Computed values

When PdAu2In [#123] is calculated with r2SCAN+rVV10, the calculated band gap is 0.00 eV.
We ran r2SCAN on Sc3Te2Se [#164] (remark: without LO-TO splitting) and found that its highest Γ-point phonon frequency is 235 cm^-1.
We ran MS1 on Sc2Ni2Si [#71] and found that its ΔEf is -0.67 eV atom⁻¹.
We ran ωB97X on Ba2LaTaO6 [#12] (external pressure of 10 GPa) and found that its calculated direct band gap is 10.42 eV.
We ran EAM (force field) on Ti2W [#139] (+3% equibiaxial strain in (001), other strain components zero) and found that its lowest optical phonon frequency at Γ (imaginary shown as negative) is 167.4 cm^-1.
When Rh2ZnIn [#123] is calculated with HSE06, the bulk modulus B is 180 GPa.
We ran MACE-MPA-0 (machine-learned potential) on Ga5AlN6 [#65] (biaxial ε∥ = +2%, (001) plane) and found that its E(ε) − E(0) is 5.928 meV atom⁻¹ and its direction-averaged in-plane stress σip (positive for tension) is 4.732 GPa.
We ran PET-OMat-S (machine-learned potential) on BaSr2FeO5 [#71] and found that its G_VRH is 37.71 GPa, its Hill-averaged Young's modulus is 99.51 GPa, its ν (Hill average) is 0.319, its longitudinal acoustic velocity (polycrystalline average) is 5.137 km s⁻¹, its S-wave velocity of the polycrystalline material is 2.646 km s⁻¹ and its Debye temperature from elastic constants is 354.9 K.
When LaCo3Pd2 [#65] is calculated with PBEsol, the magnetic moment is 0.77 Bohr magnetons per atom.
When wurtzite zinc oxide [#186] (biaxial ε∥ = +1.2%, (10-10) plane) is calculated with LDA, the lowest optical phonon frequency at Γ (imaginary shown as negative) is 87.12 cm^-1.
When Al3Ga [#221] is calculated with PBEsol, the C44 is 21.02 GPa, the ν (Hill average) is 0.408, the longitudinal acoustic velocity (polycrystalline average) is 4.973 km s⁻¹, the S-wave velocity of the polycrystalline material is 1.956 km s⁻¹ and the Debye temperature from elastic constants is 260.1 K.
We ran PBEsol on Cd7S2Se2Te3 [#12] (remark: without LO-TO splitting) and found that its highest Γ-point phonon frequency is 211 cm^-1.
When Sc2Au3In2 [#166] (fixed Sc2Rh3In2 cell) is calculated with r2SCAN, the N(E) within ~0.2 eV of EF is 0.525 states/eV per atom.
When LaRu2SiAs [#107] (external pressure of 6 GPa) is calculated with HSE06, the N(E) within ~0.2 eV of EF is 0.316 states/eV per atom.
When Ba2BeN2 [#139] (uniaxial strain ε = -1.5% along [100]) is calculated with PBEsol (remark: without LO-TO splitting), the highest Γ-point phonon frequency is 1183 cm^-1.
When chalcopyrite CuInS2 [I-42d] is calculated with PBEsol (remark: without LO-TO splitting), the highest Γ-point phonon frequency is 319 cm^-1. In experiments on it, the highest zone-centre phonon is 328 cm⁻¹ (infrared spectroscopy).
We ran PET-OMat-S+D3(BJ) (machine-learned potential) on AgHg2ScSe3S [Cm] (on the lattice of AgHg2GaSe3S) (remark: without LO-TO splitting) and found that its highest Γ-point phonon frequency is 350 cm^-1.
We ran HSE06 on SnSi3 [#42] and found that its calculated direct band gap is 0.863 eV.
We ran PBEsol on CdGa [#187] (fixed MgGa cell) and found that its out-of-plane (c-axis) ρλ product is 6.023 10⁻¹⁶ Ω m².
We ran WC on ScRhNiGa [#216] and found that its N(E) within ~0.2 eV of EF is 0.748 states/eV per atom and its ⟨vF⟩ is 3.847 10⁵ m/s.
When TiPtSi [#216] is calculated with GW (G₀W₀@r2SCAN), the calculated direct band gap is 2.328 eV.
We ran r2SCAN on CaSn2Se3 [#164] and found that its hole effective mass (harmonic mean over directions) is 0.171 m0.
We ran PET-OMAD-S (machine-learned potential) on ScInAl2N4 [#10] and found that its volume per atom is 10.0 Å³ per atom.
When AuAlSe2 [#122] is calculated with r2SCAN, the volume per atom is 24.2 Å³ per atom.